As measured, Nb2O5 (C2/c) has a volume of 11.91 Å³/atom (diffraction). According to PBEsol, Nb2O5 (Pmmn) has a volume of 14 Å³/atom. According to PBE, CsRbO6Cl2 (R3m) has a volume of 21 Å³/atom. Experiment gives KNbO3 (P4mm) a volume of 12.98 Å³/atom (diffraction). At the RPBE level, rhombohedral KNbO3 (R3m) shows a volume of 14 Å³/atom. According to PBEsol, CoMoGe2 (P21) has a volume of 14 Å³/atom. At the rigid-ion Morse (force field) level, Zr2SnGeO8 (I-42m) shows a volume of 11 Å³/atom. At the CHGNet 0.3.0 (machine-learned potential) level, PdNi (R-3m) shows a volume of 13 Å³/atom. When Ca2Pt3O8 (R-3m) is measured, the volume is 13.13 Å³/atom (diffraction). According to SevenNet-0 (machine-learned potential), Ca2Pt3O8 (R-3m) has a volume of 14 Å³/atom. At the PBE+D3 level, Cd4S3Se (Cm) shows a volume of 26 Å³/atom.